Calculated properties

MgZnSiO4 (Imma), temperature: 300, grain: 20 by Boltzmann equation in PET-MAD, on a structure that the potential relaxed and DFT didn't => directionally averaged lattice contribution to the thermal conductivity at 300 K (MLFF + BTE) 10.38 W/mK, largest principal value of the lattice thermal conductivity tensor at 300 K (machine learning interatomic potential, phonon BTE) 10.48 W/mK, min. principal κ_L (300 K, BTE, MLIP) 10.28 W/mK, MLIP-based Boltzmann-transport lattice thermal conductivity anisotropy (highest/lowest direction) at 300 K 1.02, direction-averaged LTC in the isotopically pure limit at 300 K (MLP-based phonon BTE) 10.62 W/mK, MLIP-BTE average phonon linewidth normalized by frequency at 300 K 1.69 %
YSc2Ga3O9 (P63cm), temperature: 300 by Boltzmann equation in PET-MAD, on a structure that the potential relaxed and DFT didn't => directionally averaged lattice contribution to the thermal conductivity at 300 K (MLFF + BTE) 9.88 W/mK, largest principal value of the lattice thermal conductivity tensor at 300 K (machine learning interatomic potential, phonon BTE) 11.27 W/mK, min. principal κ_L (300 K, BTE, MLIP) 9.19 W/mK, MLIP-based Boltzmann-transport lattice thermal conductivity anisotropy (highest/lowest direction) at 300 K 1.23, direction-averaged LTC in the isotopically pure limit at 300 K (MLP-based phonon BTE) 10.08 W/mK, MLIP-BTE average phonon linewidth normalized by frequency at 300 K 2.03 %
NaSc5Ni4Bi4Te2 (P3m1), temperature: 300 by Boltzmann equation in PET-MAD, on a structure that the potential relaxed and DFT didn't => directionally averaged lattice contribution to the thermal conductivity at 300 K (MLFF + BTE) 3.18 W/mK, largest principal value of the lattice thermal conductivity tensor at 300 K (machine learning interatomic potential, phonon BTE) 4.23 W/mK, min. principal κ_L (300 K, BTE, MLIP) 1.08 W/mK, MLIP-based Boltzmann-transport lattice thermal conductivity anisotropy (highest/lowest direction) at 300 K 3.92, direction-averaged LTC in the isotopically pure limit at 300 K (MLP-based phonon BTE) 3.21 W/mK, MLIP-BTE average phonon linewidth normalized by frequency at 300 K 1.33 %
Bi2Si2O7 (P21/c), temperature: 300 by Boltzmann equation in PET-MAD, on a structure that the potential relaxed and DFT didn't => directionally averaged lattice contribution to the thermal conductivity at 300 K (MLFF + BTE) 0.92 W/mK, largest principal value of the lattice thermal conductivity tensor at 300 K (machine learning interatomic potential, phonon BTE) 1.05 W/mK, min. principal κ_L (300 K, BTE, MLIP) 0.83 W/mK, MLIP-based Boltzmann-transport lattice thermal conductivity anisotropy (highest/lowest direction) at 300 K 1.26, direction-averaged LTC in the isotopically pure limit at 300 K (MLP-based phonon BTE) 0.92 W/mK, MLIP-BTE average phonon linewidth normalized by frequency at 300 K 5.48 %
ZnGa2SnN4 (I-4), temperature: 300, grain: 20 by Boltzmann equation in PET-MAD, on a structure that the potential relaxed and DFT didn't => directionally averaged lattice contribution to the thermal conductivity at 300 K (MLFF + BTE) 60.54 W/mK, largest principal value of the lattice thermal conductivity tensor at 300 K (machine learning interatomic potential, phonon BTE) 61.06 W/mK, min. principal κ_L (300 K, BTE, MLIP) 59.52 W/mK, MLIP-based Boltzmann-transport lattice thermal conductivity anisotropy (highest/lowest direction) at 300 K 1.03, direction-averaged LTC in the isotopically pure limit at 300 K (MLP-based phonon BTE) 68.19 W/mK, MLIP-BTE average phonon linewidth normalized by frequency at 300 K 0.35 %
MgP2 (I4122), temperature: 300 by Boltzmann equation in PET-MAD, on a structure that the potential relaxed and DFT didn't => directionally averaged lattice contribution to the thermal conductivity at 300 K (MLFF + BTE) 10.73 W/mK, largest principal value of the lattice thermal conductivity tensor at 300 K (machine learning interatomic potential, phonon BTE) 15.04 W/mK, min. principal κ_L (300 K, BTE, MLIP) 8.58 W/mK, MLIP-based Boltzmann-transport lattice thermal conductivity anisotropy (highest/lowest direction) at 300 K 1.75, direction-averaged LTC in the isotopically pure limit at 300 K (MLP-based phonon BTE) 10.90 W/mK, MLIP-BTE average phonon linewidth normalized by frequency at 300 K 0.99 %
BeNb2O4 (P63/mmc), temperature: 300 by Boltzmann equation in PET-MAD, on a structure that the potential relaxed and DFT didn't => directionally averaged lattice contribution to the thermal conductivity at 300 K (MLFF + BTE) 18.60 W/mK, largest principal value of the lattice thermal conductivity tensor at 300 K (machine learning interatomic potential, phonon BTE) 21.06 W/mK, min. principal κ_L (300 K, BTE, MLIP) 13.68 W/mK, MLIP-based Boltzmann-transport lattice thermal conductivity anisotropy (highest/lowest direction) at 300 K 1.54, direction-averaged LTC in the isotopically pure limit at 300 K (MLP-based phonon BTE) 18.90 W/mK, MLIP-BTE average phonon linewidth normalized by frequency at 300 K 1.74 %
Ag3BiNiO6 (C2), temperature: 300 by Boltzmann equation in PET-MAD, on a structure that the potential relaxed and DFT didn't => directionally averaged lattice contribution to the thermal conductivity at 300 K (MLFF + BTE) 4.55 W/mK, largest principal value of the lattice thermal conductivity tensor at 300 K (machine learning interatomic potential, phonon BTE) 7.86 W/mK, min. principal κ_L (300 K, BTE, MLIP) 2.85 W/mK, MLIP-based Boltzmann-transport lattice thermal conductivity anisotropy (highest/lowest direction) at 300 K 2.76, direction-averaged LTC in the isotopically pure limit at 300 K (MLP-based phonon BTE) 4.58 W/mK, MLIP-BTE average phonon linewidth normalized by frequency at 300 K 1.68 %
MgAl2O4 spinel (Fd-3m), temperature: 300, grain: 20 by Boltzmann equation in PET-MAD, on a structure that the potential relaxed and DFT didn't => directionally averaged lattice contribution to the thermal conductivity at 300 K (MLFF + BTE) 33.64 W/mK, largest principal value of the lattice thermal conductivity tensor at 300 K (machine learning interatomic potential, phonon BTE) 33.64 W/mK, min. principal κ_L (300 K, BTE, MLIP) 33.64 W/mK, MLIP-based Boltzmann-transport lattice thermal conductivity anisotropy (highest/lowest direction) at 300 K 1.00, direction-averaged LTC in the isotopically pure limit at 300 K (MLP-based phonon BTE) 34.09 W/mK, MLIP-BTE average phonon linewidth normalized by frequency at 300 K 0.79 %; vs measured: thermal conductivity = 19 W/(m K) (295 K)
Al2S3 (aluminum sulfide) (R-3), temperature: 300 by Boltzmann equation in PET-MAD, on a structure that the potential relaxed and DFT didn't => directionally averaged lattice contribution to the thermal conductivity at 300 K (MLFF + BTE) 6.54 W/mK, largest principal value of the lattice thermal conductivity tensor at 300 K (machine learning interatomic potential, phonon BTE) 7.36 W/mK, min. principal κ_L (300 K, BTE, MLIP) 4.90 W/mK, MLIP-based Boltzmann-transport lattice thermal conductivity anisotropy (highest/lowest direction) at 300 K 1.50, direction-averaged LTC in the isotopically pure limit at 300 K (MLP-based phonon BTE) 6.56 W/mK, MLIP-BTE average phonon linewidth normalized by frequency at 300 K 1.82 %
CrF2 (P21/c), temperature: 300 by Boltzmann equation in PET-OMat, on a structure that the potential relaxed and DFT didn't => directionally averaged lattice contribution to the thermal conductivity at 300 K (MLFF + BTE) 5.78 W/mK, largest principal value of the lattice thermal conductivity tensor at 300 K (machine learning interatomic potential, phonon BTE) 9.39 W/mK, min. principal κ_L (300 K, BTE, MLIP) 2.77 W/mK, MLIP-based Boltzmann-transport lattice thermal conductivity anisotropy (highest/lowest direction) at 300 K 3.39, direction-averaged LTC in the isotopically pure limit at 300 K (MLP-based phonon BTE) 5.79 W/mK, MLIP-BTE average phonon linewidth normalized by frequency at 300 K 3.04 %
BeZn3Ge2AsP3Se2 (Pmm2), temperature: 300 by Boltzmann equation in PET-MAD, on a structure that the potential relaxed and DFT didn't => directionally averaged lattice contribution to the thermal conductivity at 300 K (MLFF + BTE) 22.48 W/mK, largest principal value of the lattice thermal conductivity tensor at 300 K (machine learning interatomic potential, phonon BTE) 26.39 W/mK, min. principal κ_L (300 K, BTE, MLIP) 14.92 W/mK, MLIP-based Boltzmann-transport lattice thermal conductivity anisotropy (highest/lowest direction) at 300 K 1.77, direction-averaged LTC in the isotopically pure limit at 300 K (MLP-based phonon BTE) 24.25 W/mK, MLIP-BTE average phonon linewidth normalized by frequency at 300 K 0.68 %
Ba3Ru2O9 (R-3c), temperature: 300 by Boltzmann equation in PET-MAD, on a structure that the potential relaxed and DFT didn't => directionally averaged lattice contribution to the thermal conductivity at 300 K (MLFF + BTE) 2.28 W/mK, largest principal value of the lattice thermal conductivity tensor at 300 K (machine learning interatomic potential, phonon BTE) 2.41 W/mK, min. principal κ_L (300 K, BTE, MLIP) 2.00 W/mK, MLIP-based Boltzmann-transport lattice thermal conductivity anisotropy (highest/lowest direction) at 300 K 1.21, direction-averaged LTC in the isotopically pure limit at 300 K (MLP-based phonon BTE) 2.29 W/mK, MLIP-BTE average phonon linewidth normalized by frequency at 300 K 2.29 %
ZnTeO4 (Cmmm), temperature: 300 by Boltzmann equation in PET-MAD, on a structure that the potential relaxed and DFT didn't => directionally averaged lattice contribution to the thermal conductivity at 300 K (MLFF + BTE) 15.64 W/mK, largest principal value of the lattice thermal conductivity tensor at 300 K (machine learning interatomic potential, phonon BTE) 26.09 W/mK, min. principal κ_L (300 K, BTE, MLIP) 5.27 W/mK, MLIP-based Boltzmann-transport lattice thermal conductivity anisotropy (highest/lowest direction) at 300 K 4.95, direction-averaged LTC in the isotopically pure limit at 300 K (MLP-based phonon BTE) 16.04 W/mK, MLIP-BTE average phonon linewidth normalized by frequency at 300 K 1.87 %
ZnSi2S (R3m), temperature: 300 by Boltzmann equation in PET-MAD, on a structure that the potential relaxed and DFT didn't => directionally averaged lattice contribution to the thermal conductivity at 300 K (MLFF + BTE) 23.10 W/mK, largest principal value of the lattice thermal conductivity tensor at 300 K (machine learning interatomic potential, phonon BTE) 24.95 W/mK, min. principal κ_L (300 K, BTE, MLIP) 19.41 W/mK, MLIP-based Boltzmann-transport lattice thermal conductivity anisotropy (highest/lowest direction) at 300 K 1.29, direction-averaged LTC in the isotopically pure limit at 300 K (MLP-based phonon BTE) 24.41 W/mK, MLIP-BTE average phonon linewidth normalized by frequency at 300 K 0.79 %
GaAlO3 (C2/m), temperature: 300 by Boltzmann equation in PET-MAD, on a structure that the potential relaxed and DFT didn't => directionally averaged lattice contribution to the thermal conductivity at 300 K (MLFF + BTE) 24.96 W/mK, largest principal value of the lattice thermal conductivity tensor at 300 K (machine learning interatomic potential, phonon BTE) 33.68 W/mK, min. principal κ_L (300 K, BTE, MLIP) 18.22 W/mK, MLIP-based Boltzmann-transport lattice thermal conductivity anisotropy (highest/lowest direction) at 300 K 1.85, direction-averaged LTC in the isotopically pure limit at 300 K (MLP-based phonon BTE) 25.33 W/mK, MLIP-BTE average phonon linewidth normalized by frequency at 300 K 1.00 %
LaSbSiO6 (P-6c2), temperature: 300 by Boltzmann equation in PET-MAD, on a structure that the potential relaxed and DFT didn't => directionally averaged lattice contribution to the thermal conductivity at 300 K (MLFF + BTE) 11.26 W/mK, largest principal value of the lattice thermal conductivity tensor at 300 K (machine learning interatomic potential, phonon BTE) 11.45 W/mK, min. principal κ_L (300 K, BTE, MLIP) 10.87 W/mK, MLIP-based Boltzmann-transport lattice thermal conductivity anisotropy (highest/lowest direction) at 300 K 1.05, direction-averaged LTC in the isotopically pure limit at 300 K (MLP-based phonon BTE) 11.29 W/mK, MLIP-BTE average phonon linewidth normalized by frequency at 300 K 0.95 %
CuBe3BS5 (P1), temperature: 300 by Boltzmann equation in PET-MAD, on a structure that the potential relaxed and DFT didn't => directionally averaged lattice contribution to the thermal conductivity at 300 K (MLFF + BTE) 16.01 W/mK, largest principal value of the lattice thermal conductivity tensor at 300 K (machine learning interatomic potential, phonon BTE) 17.14 W/mK, min. principal κ_L (300 K, BTE, MLIP) 15.11 W/mK, MLIP-based Boltzmann-transport lattice thermal conductivity anisotropy (highest/lowest direction) at 300 K 1.13, direction-averaged LTC in the isotopically pure limit at 300 K (MLP-based phonon BTE) 16.22 W/mK, MLIP-BTE average phonon linewidth normalized by frequency at 300 K 0.83 %
RbNi3O6 (C2/m), temperature: 300 by Boltzmann equation in PET-OMat, on a structure that the potential relaxed and DFT didn't => directionally averaged lattice contribution to the thermal conductivity at 300 K (MLFF + BTE) 6.11 W/mK, largest principal value of the lattice thermal conductivity tensor at 300 K (machine learning interatomic potential, phonon BTE) 9.42 W/mK, min. principal κ_L (300 K, BTE, MLIP) 0.95 W/mK, MLIP-based Boltzmann-transport lattice thermal conductivity anisotropy (highest/lowest direction) at 300 K 9.91, direction-averaged LTC in the isotopically pure limit at 300 K (MLP-based phonon BTE) 6.23 W/mK, MLIP-BTE average phonon linewidth normalized by frequency at 300 K 2.07 %
Be2GeO4 (R-3), temperature: 300 by Boltzmann equation in PET-MAD, on a structure that the potential relaxed and DFT didn't => directionally averaged lattice contribution to the thermal conductivity at 300 K (MLFF + BTE) 30.58 W/mK, largest principal value of the lattice thermal conductivity tensor at 300 K (machine learning interatomic potential, phonon BTE) 39.70 W/mK, min. principal κ_L (300 K, BTE, MLIP) 26.02 W/mK, MLIP-based Boltzmann-transport lattice thermal conductivity anisotropy (highest/lowest direction) at 300 K 1.53, direction-averaged LTC in the isotopically pure limit at 300 K (MLP-based phonon BTE) 32.14 W/mK, MLIP-BTE average phonon linewidth normalized by frequency at 300 K 0.40 %
Cs3AlO3 (P21/c), temperature: 300 by Boltzmann equation in PET-MAD, on a structure that the potential relaxed and DFT didn't => directionally averaged lattice contribution to the thermal conductivity at 300 K (MLFF + BTE) 0.46 W/mK, largest principal value of the lattice thermal conductivity tensor at 300 K (machine learning interatomic potential, phonon BTE) 0.55 W/mK, min. principal κ_L (300 K, BTE, MLIP) 0.35 W/mK, MLIP-based Boltzmann-transport lattice thermal conductivity anisotropy (highest/lowest direction) at 300 K 1.55, direction-averaged LTC in the isotopically pure limit at 300 K (MLP-based phonon BTE) 0.46 W/mK, MLIP-BTE average phonon linewidth normalized by frequency at 300 K 6.61 %
PbZrSe3 (Pnma), temperature: 300 by Boltzmann equation in PET-MAD, on a structure that the potential relaxed and DFT didn't => directionally averaged lattice contribution to the thermal conductivity at 300 K (MLFF + BTE) 0.82 W/mK, largest principal value of the lattice thermal conductivity tensor at 300 K (machine learning interatomic potential, phonon BTE) 1.72 W/mK, direction-averaged LTC in the isotopically pure limit at 300 K (MLP-based phonon BTE) 0.82 W/mK, MLIP-BTE average phonon linewidth normalized by frequency at 300 K 4.72 %, coherence (tunnelling) conductivity normalised to total κ_L at 300 K (BTE, MLIP force constants) 14.95 %, τ_4ph⁻¹/τ_tot⁻¹ for heat-carrying phonons at T = 300 K (machine-learned potential, Boltzmann equation) 15.4 %
SnSe2 (I-42d), temperature: 300 by Boltzmann equation in PET-MAD, on a structure that the potential relaxed and DFT didn't => directionally averaged lattice contribution to the thermal conductivity at 300 K (MLFF + BTE) 1.70 W/mK, largest principal value of the lattice thermal conductivity tensor at 300 K (machine learning interatomic potential, phonon BTE) 2.35 W/mK, min. principal κ_L (300 K, BTE, MLIP) 1.38 W/mK, MLIP-based Boltzmann-transport lattice thermal conductivity anisotropy (highest/lowest direction) at 300 K 1.71, direction-averaged LTC in the isotopically pure limit at 300 K (MLP-based phonon BTE) 1.74 W/mK, MLIP-BTE average phonon linewidth normalized by frequency at 300 K 1.20 %; vs measured: SnSe2 (P-3m1): thermal conductivity = 0.9 W/(m K) (single crystal, along c, 300 K, laser flash)
PbHfV2O8 (P-1), temperature: 300 by Boltzmann equation in PET-MAD, on a structure that the potential relaxed and DFT didn't => directionally averaged lattice contribution to the thermal conductivity at 300 K (MLFF + BTE) 1.63 W/mK, largest principal value of the lattice thermal conductivity tensor at 300 K (machine learning interatomic potential, phonon BTE) 1.90 W/mK, min. principal κ_L (300 K, BTE, MLIP) 1.42 W/mK, MLIP-based Boltzmann-transport lattice thermal conductivity anisotropy (highest/lowest direction) at 300 K 1.34, direction-averaged LTC in the isotopically pure limit at 300 K (MLP-based phonon BTE) 1.63 W/mK, MLIP-BTE average phonon linewidth normalized by frequency at 300 K 3.29 %
NaAgPbCd3O6 (P3112), temperature: 300 by Boltzmann equation in PET-MAD, on a structure that the potential relaxed and DFT didn't => directionally averaged lattice contribution to the thermal conductivity at 300 K (MLFF + BTE) 2.25 W/mK, largest principal value of the lattice thermal conductivity tensor at 300 K (machine learning interatomic potential, phonon BTE) 2.34 W/mK, min. principal κ_L (300 K, BTE, MLIP) 2.09 W/mK, MLIP-based Boltzmann-transport lattice thermal conductivity anisotropy (highest/lowest direction) at 300 K 1.12, direction-averaged LTC in the isotopically pure limit at 300 K (MLP-based phonon BTE) 2.26 W/mK, MLIP-BTE average phonon linewidth normalized by frequency at 300 K 5.26 %
AgAlTe2 (silver aluminum telluride) (I-42d), temperature: 300 by Boltzmann equation in PET-MAD, on a structure that the potential relaxed and DFT didn't => directionally averaged lattice contribution to the thermal conductivity at 300 K (MLFF + BTE) 2.36 W/mK, largest principal value of the lattice thermal conductivity tensor at 300 K (machine learning interatomic potential, phonon BTE) 2.43 W/mK, min. principal κ_L (300 K, BTE, MLIP) 2.23 W/mK, MLIP-based Boltzmann-transport lattice thermal conductivity anisotropy (highest/lowest direction) at 300 K 1.09, direction-averaged LTC in the isotopically pure limit at 300 K (MLP-based phonon BTE) 2.37 W/mK, MLIP-BTE average phonon linewidth normalized by frequency at 300 K 1.83 %
LiZr2Rh2CuSn2 (R3m), temperature: 300 by Boltzmann equation in PET-MAD, on a structure that the potential relaxed and DFT didn't => directionally averaged lattice contribution to the thermal conductivity at 300 K (MLFF + BTE) 2.09 W/mK, largest principal value of the lattice thermal conductivity tensor at 300 K (machine learning interatomic potential, phonon BTE) 2.12 W/mK, min. principal κ_L (300 K, BTE, MLIP) 2.03 W/mK, MLIP-based Boltzmann-transport lattice thermal conductivity anisotropy (highest/lowest direction) at 300 K 1.04, direction-averaged LTC in the isotopically pure limit at 300 K (MLP-based phonon BTE) 2.10 W/mK, MLIP-BTE average phonon linewidth normalized by frequency at 300 K 3.46 %
FeAl(BO3)2 (R-3), temperature: 300, grain: 20 by Boltzmann equation in PET-OMat, on a structure that the potential relaxed and DFT didn't (remark: without scattering by spins) => directionally averaged lattice contribution to the thermal conductivity at 300 K (MLFF + BTE) 18.66 W/mK, largest principal value of the lattice thermal conductivity tensor at 300 K (machine learning interatomic potential, phonon BTE) 19.15 W/mK, min. principal κ_L (300 K, BTE, MLIP) 17.69 W/mK, MLIP-based Boltzmann-transport lattice thermal conductivity anisotropy (highest/lowest direction) at 300 K 1.08, direction-averaged LTC in the isotopically pure limit at 300 K (MLP-based phonon BTE) 18.90 W/mK, κ_lat (a axis, 300 K, MLIP-BTE) 19.15 W/mK
CdAl2SnP4 (P-4), temperature: 300 by Boltzmann equation in PET-MAD, on a structure that the potential relaxed and DFT didn't => directionally averaged lattice contribution to the thermal conductivity at 300 K (MLFF + BTE) 12.64 W/mK, largest principal value of the lattice thermal conductivity tensor at 300 K (machine learning interatomic potential, phonon BTE) 14.87 W/mK, min. principal κ_L (300 K, BTE, MLIP) 8.18 W/mK, MLIP-based Boltzmann-transport lattice thermal conductivity anisotropy (highest/lowest direction) at 300 K 1.82, direction-averaged LTC in the isotopically pure limit at 300 K (MLP-based phonon BTE) 13.00 W/mK, MLIP-BTE average phonon linewidth normalized by frequency at 300 K 0.51 %
CaMo2O4 (Pnma), temperature: 300 by Boltzmann equation in PET-OMat, on a structure that the potential relaxed and DFT didn't => directionally averaged lattice contribution to the thermal conductivity at 300 K (MLFF + BTE) 6.67 W/mK, largest principal value of the lattice thermal conductivity tensor at 300 K (machine learning interatomic potential, phonon BTE) 12.02 W/mK, min. principal κ_L (300 K, BTE, MLIP) 3.15 W/mK, MLIP-based Boltzmann-transport lattice thermal conductivity anisotropy (highest/lowest direction) at 300 K 3.82, direction-averaged LTC in the isotopically pure limit at 300 K (MLP-based phonon BTE) 6.80 W/mK, MLIP-BTE average phonon linewidth normalized by frequency at 300 K 1.63 %
TiGe2O6 (P42/mnm), temperature: 300 by Boltzmann equation in PET-MAD, on a structure that the potential relaxed and DFT didn't => directionally averaged lattice contribution to the thermal conductivity at 300 K (MLFF + BTE) 19.67 W/mK, largest principal value of the lattice thermal conductivity tensor at 300 K (machine learning interatomic potential, phonon BTE) 23.63 W/mK, min. principal κ_L (300 K, BTE, MLIP) 17.70 W/mK, MLIP-based Boltzmann-transport lattice thermal conductivity anisotropy (highest/lowest direction) at 300 K 1.34, direction-averaged LTC in the isotopically pure limit at 300 K (MLP-based phonon BTE) 20.10 W/mK, MLIP-BTE average phonon linewidth normalized by frequency at 300 K 1.53 %
Tl6TeO12 (R-3), temperature: 300 by Boltzmann equation in PET-MAD, on a structure that the potential relaxed and DFT didn't (remark: without scattering by electrons) => directionally averaged lattice contribution to the thermal conductivity at 300 K (MLFF + BTE) 2.80 W/mK, largest principal value of the lattice thermal conductivity tensor at 300 K (machine learning interatomic potential, phonon BTE) 2.84 W/mK, min. principal κ_L (300 K, BTE, MLIP) 2.72 W/mK, MLIP-based Boltzmann-transport lattice thermal conductivity anisotropy (highest/lowest direction) at 300 K 1.05, direction-averaged LTC in the isotopically pure limit at 300 K (MLP-based phonon BTE) 2.80 W/mK, κ_lat (a axis, 300 K, MLIP-BTE) 2.84 W/mK